- ordered GaP0.6As0.4 (R3m): LDA electron effective mass 0.07 mₑ
- (11-20)-oriented SSe2Zn3 surface (P3m1), 4.0 Å slab: HSE06@PBE calculated bandgap energy 3.6 eV
- (100)-oriented MgPb surface (Pmma), 10.7 Å slab: PBEsol work function Φ 3.8 eV
- (110)-oriented NbP surface (I41md), 7.1 Å slab: PBEsol calculated bandgap energy 0.0 eV [observed: bulk NbP (non-centrosymmetric tetragonal, I41md): band gap 0 eV (metallic, no gap)]
- ordered Sc0.75In0.25N (Pm-3m): PBE calculated largest gap near EF 0.506 eV, calculated energy of the lowest unoccupied state relative to the highest occupied state 0.506 eV
- (110)-oriented B1 BiY surface, 6.6 Å slab: LDA work function Φ 4.1 eV
- ordered Ga0.5Al0.5Sb (P3m1), neutral gallium on the antimony site (GaSb) (site 6 of 6), 36-site supercell, all Δμ = 0 relative to the elemental phases: PBE (remark: doubtful: it includes the strain energy of another functional's geometry) defect formation enthalpy ΔHf 0.9 eV
- ordered Sn0.5Si0.5O2 (I41/amd): PW91 calculated energy of the lowest unoccupied state relative to the highest occupied state 1.731 eV